Computed values

Compound  Space group  Case  lab value  Functional  Remark  Average volume per atom [Å^3/atom]
GeSc₂Se₂Te₂  Imm2  -  -  PBEsol  -  25.3
rock-salt SnSe  -  -  volume 27.27 Å³/atom (diffraction)  PBEsol  -  26.2
Sn₃SeTe₂  P3̄m1  at 4 GPa  -  r²SCAN  -  28.3
LiAg3  Cmmm  -  -  revPBE  doubtful: it relaxed to a cell whose proportions differ from the given one's by over 8%  18.0
Sn₂CGe  Pm  at 12 GPa  -  PBEsol  -  16.8
La2YTaO7  Cmmm  -  -  PET-OMat-S (machine-learned potential)  -  15.0
ordered Sn₀.₅Ge₀.₅S  P4/mmm  -  -  LDA  -  21.3
TiZrO4  R-3m  at 10 GPa  -  PBEsol  -  9.6
Si  R3̄m  at 10 GPa  Si (Fd-3m) at ambient pressure: volume 20.02 Å³/atom (diffraction)  PBE  -  15.0
LuPb₂AsO₆  P4/mmm  at 15 GPa  -  PBEsol  -  12.3
Sr₂HfZrN₄  C2/m  +1.5% uniaxial strain along [100]  -  vdW-DF-C09  -  14.3
Ga₂AlAsSb₂  Imm2  -2% biaxial strain in the (001) plane  -  r²SCAN  -  26.3
BaSrTi2O6  P4/mmm  +1.5% biaxial strain in the (100) plane  -  PET-OMat-S (machine-learned potential)  -  12.9
Mg₂TlAlI₈  Cmmm  -  -  PBEsol  -  36.7
ZrGeSi2O8  C2  -4.5% biaxial strain in the (100) plane  -  SevenNet-0 (machine-learned potential)  -  16.8
ordered Mo₀.₅W₀.₅S₂  P6̄m2  +1% biaxial strain in the (0001) plane  -  optB88-vdW  -  18.8